Calculated properties

Within GGA-PBE, the (110) surface of HfSiO4 [F-43m] (5.8 Å film) (remark: doubtful: it includes the strain energy of another functional's geometry) is found to have a surface energy of 1.52 J m-2.
the AlSb (110) surface [F-43m] (4.4-Å-thick slab) was studied in GGA-PBEsol (remark: doubtful: it includes the strain energy of another functional's geometry), where its surface energy equals 0.54 J m-2.
Within PET-MAD-S 1.6 (machine-learned potential), the (101) surface of CdIn2Se4 [I-42m] (10.6 Å film) is found to have a surface energy of 0.48 J m-2.
Within CHGNet 0.3.0 (machine-learned potential), the zinc-blende ZnTe (110) surface (13.1-Å-thick slab) is found to have a surface energy of 0.09 J m-2. As measured, it has a surface energy of 0.56 J/m² ((110) face, fracture energy, fracture experiments).
the InGaZnO<sub>4</sub> (11-20) surface [R3m] (8.4-Å-thick slab) was studied in LDA (remark: doubtful: it includes the strain energy of another functional's geometry), where its surface energy equals 1.42 J m-2.
Within vdW-DF-C09, the Pt<sub>2</sub>GeSi (100) surface [Pmma] (9.8-Å-thick slab) (remark: doubtful: it includes the strain energy of another functional's geometry) is found to have a surface energy of 1.06 J m-2.
Within RPBE, the (001) surface of CoCu5 [P2/m] (12.4 Å film) (remark: doubtful: it includes the strain energy of another functional's geometry) is found to have a surface energy of 1.51 J m-2.
Within GGA-PBE, the RuNi<sub>2</sub>Si<sub>6</sub> (100) surface [I4/mmm] (3.9-Å-thick slab) is found to have a surface energy of 1.29 J m-2.
Within PET-OMat-S (machine-learned potential), the Sc<sub>3</sub>GaN<sub>4</sub> (100) surface [I4/mmm] (4.5-Å-thick slab) is found to have a surface energy of 0.92 J m-2.
the Ti<sub>4</sub>NbN<sub>5</sub> (001) surface [Immm] (7.5-Å-thick slab) was studied in PET-OMAD-S (machine-learned potential), where its surface energy equals 2.95 J m-2.
Within GGA-PBE, the GaAl<sub>4</sub>AsSb<sub>4</sub> (010) surface [P1] (8.7-Å-thick slab) is found to have a surface energy of 0.53 J m-2.
the Ca<sub>2</sub>Au<sub>2</sub>Pb (100) surface [P4/mbm] (4.0-Å-thick slab) was studied in GGA-PBEsol, where its surface energy equals 0.89 J m-2.
Within GGA-PBE, the (0001) surface of alpha-quartz SiO2 [P3221] (5.5 Å film) (remark: doubtful: it includes the strain energy of another functional's geometry) is found to have a surface energy of 2.28 J m-2. In the lab, SiO2 (quartz, P3121) shows a mean surface energy of 0.78 J/m² (powder).
Within PET-OMat-S (machine-learned potential), the (110) surface of Heusler TiCo2Sn [Fm-3m] (4.2 Å film) is found to have a surface energy of 1.46 J m-2.
Within MACE-MPA-0 (machine-learned potential), the (11-20) surface of TaNbCN [R3m] (4.7 Å film) is found to have a surface energy of 2.51 J m-2.
Within GGA-PBE, the TiNbAl<sub>6</sub> (010) surface [C2/m] (9.6-Å-thick slab) is found to have a surface energy of 1.91 J m-2.
Within GGA-PBEsol, the (100) surface of C54 TiGe2 [Fddd] (6.2 Å film) is found to have a surface energy of 1.83 J m-2.
Within LDA, the Pt (110) surface [Fm-3m] (4.2-Å-thick slab) (remark: doubtful: it includes the strain energy of another functional's geometry) is found to have a surface energy of 2.63 J m-2. When Pt (Fm-3m) is measured, the mean surface energy is 2.49 J/m² (by extrapolating the liquid's surface tension to 0 K).
the NbO<sub>2</sub> (100) surface [C2/m] (12.2-Å-thick slab) was studied in MACE-MPA-0 (machine-learned potential), where its surface energy equals 1.03 J m-2.
Within PET-OMat-S (machine-learned potential), the (11-20) surface of Ni4InSb [P-6m2] (8.4 Å film) is found to have a surface energy of 1.00 J m-2.
the hexagonal GdCl<sub>3</sub> (0001) surface (4.1-Å-thick slab) was studied in GGA-PBE, where its surface energy equals 0.00 J m-2.
Within PET-OMat-S (machine-learned potential), the CrPtTe<sub>2</sub> (11-20) surface [P-3m1] (4.2-Å-thick slab) is found to have a surface energy of 0.16 J m-2.
the L10 NiPd (110) surface (7.7-Å-thick slab) was studied in EAM (force field), where its surface energy equals 1.64 J m-2.
Within PET-MAD-S 1.6 (machine-learned potential), the AgAl<sub>3</sub> (11-20) surface [P-6m2] (7.2-Å-thick slab) is found to have a surface energy of 1.03 J m-2.